Computed values

| Formula | Space group | System | Method | Remark | Result | measured |
|---|---|---|---|---|---|---|
| hexagonal thallium monoselenide | P6<sub>3</sub>/mmc | (0001) plane strained biaxially by -0.5% | DFT-r2SCAN | - | strain component in the direction normal to (0001) 0.297 % | - |
| tetragonal lithium hydroxide | P4/nmm | uniaxial strain ∥ [100]: -0.75% | PBE+D3(BJ) | without LO-TO splitting | maximum zone-center phonon frequency (no LO-TO splitting) 3783 1/cm | unstrained LiOH (P4/nmm): highest zone-centre phonon 3678 cm⁻¹ (powder, infrared absorption) |
| tetragonal VCaPbO<sub>4</sub> | I4mm | - | PET-OMat-S (machine-learned potential) | - | average volume per atom 13.5 A^3/atom | - |
| tetragonal CrTiN<sub>2</sub> | P4/mmm | (110) plane strained biaxially by -1.2% | DFT (LDA) | - | density of states N(E) averaged over approximately E<sub>F</sub> ± 0.2 eV 0.556 states/eV per atom; mean Fermi velocity ⟨v<sub>F</sub>⟩ 3.989 10⁵ m/s; spin polarization P close to the Fermi level 28.54 %; highest spin moment of any atom 1.931 Bohr magnetons; E<sub>strained</sub> − E<sub>unstrained</sub> 6.276 meV/atom; mean biaxial stress (tension positive) -9.538 GPa | - |
| ScBP2 | Cm | - | DFT-PBE | - | average volume per atom 15.9 A^3/atom | - |
| NiMn2SnO6 | R3 | - | DFT-PBE | not the ground state | enthalpy of formation -1.32 eV atom⁻¹ | - |
| orthorhombic MoW<sub>2</sub>NbSe<sub>8</sub> | Imm2 | - | PBE+D3(BJ) | - | maximum first-shell bond length around niobium 2.572 Å | - |
| cubic cesium cadmium fluoride | Pm-3m | - | DFT (LDA) | - | average volume per atom 16.8 A^3/atom | - |
| α-quartz germanium dioxide | - | - | rigid-ion Morse (force field) | - | average volume per atom 16.6 A^3/atom | volume 13.53 Å³/atom (diffraction) |
| CrVO4-type PVO<sub>4</sub> | Cmcm | uniaxial strain ∥ [100]: -1.2% | PBEsol0 | not the ground state | highest spin moment of any atom 1.534 Bohr magnetons | PVO4 (Cmcm): ordered moment 0.8 μB (for V, at 2 K, by neutron diffraction, on a powder) |
| trigonal Al<sub>2</sub>InP<sub>3</sub> | P3m1 | - | PET-OMat-S (machine-learned potential) | - | enthalpy of formation -0.47 eV atom⁻¹ | - |
| Pb3STe2 | I4/mmm | - | MACE-MPA-0 (machine-learned potential) | - | enthalpy of formation -0.43 eV atom⁻¹ | - |
| tetragonal MoRuK<sub>2</sub>O<sub>6</sub> | P4/mmm | - | vdW-DF-cx | - | density of states N(E) averaged over approximately E<sub>F</sub> ± 0.2 eV 0.346 states/eV per atom | - |
| CuAu-ordered GaInP2 | P-4m2 | - | GFN1-xTB (tight binding) | - | average volume per atom 24.1 A^3/atom | - |
| Rb2PtC2 | P-3m1 | - | DFT-r2SCAN | - | enthalpy of formation -0.21 eV atom⁻¹ | - |
| In2GaAlO6 | P-6m2 | - | mBJ | - | theoretical direct gap E<sub>g</sub>,dir 3.902 eV | - |